DFT results

Q: What does hybrid DFT (HSE06) give for a (100) film of LaPtAuSi2 (about 11 Å thick (on the ordered crystal's own axes))?
A: The density of states within about 0.2 eV of the Fermi level is 0.374 states/eV per atom.

Task: estimate the PET-OMat-S+D3(BJ) (machine-learned potential) result for BeZnS2 [I-42d] (remark: without LO-TO splitting).
Answer: top optical phonon 578 cm-1

Task: estimate the DFT (r2SCAN) result for the Al_{Ni} defect in Cu5NiCo [I4mm] (substitution level 1/5).
Answer: density of states within about 0.4 eV of the Fermi level 0.493 states/eV per atom, spin polarisation near the Fermi level -38.33 %, net spin moment of the cell 10.46 μB and largest spin moment on one atom 1.985 μB

Task: estimate the HISS+SOC result for a (110) film of OsTaSb (~13 Å thick, indexed on the ordered crystal's axes, outermost Sb replaced by P).
Answer: calculated band gap 0.00 eV

Q: What does DFT (PBEsol) give for MnSrBa2S5O [I4mm]?
A: The density of states within about 0.4 eV of the Fermi level is 0.655 states/eV per atom and the spin polarisation near the Fermi level is 29.65 %.

Q: What does BEEF-vdW give for HgZn2S3 [Fdd2]?
A: The mean electron mass is 0.13 m_e.

Task: estimate the r2SCAN+SOC result for a Nb6Ti2Zr(100) slab [C2/m] (9.6 Å slab).
Answer: density of states within about 0.2 eV of the Fermi level 1.315 states/eV per atom

Q: What does DFT (PBEsol) give for Al8C3N4 [R-3m]?
A: The density of states within about 0.4 eV of the Fermi level is 0.090 states/eV per atom.

Q: What does hybrid DFT (HSE06) give for a ZrSnS3(010) slab [Pnma] (7.4 Å slab)?
A: The calculated band gap is 2.33 eV.
In the lab, bulk ZrSnS3 (Pnma) shows a band gap of 1.21 eV (powder, optical measurement).

Q: What does DFT (PBEsol) give for Au2SnBi2 [P21/m]?
A: The lattice constant a is 5.729 Å, the lattice constant b is 4.316 Å, the lattice constant c is 10.52 Å, the density is 11.89 g/cm³, the mean distance to the nearest neighbour is 2.800 Å and the β of the conventional cell is 91.77 °.

Task: estimate the DFT-LDA result for a sheet of HfSSe [C2/m] (5 layers).
Answer: electron affinity 5.41 eV

Task: estimate the OFR2 result for La3O8 [P-31m] (remark: doubtful: it includes the strain energy of another functional's geometry).
Answer: energy of formation -1.55 eV/atom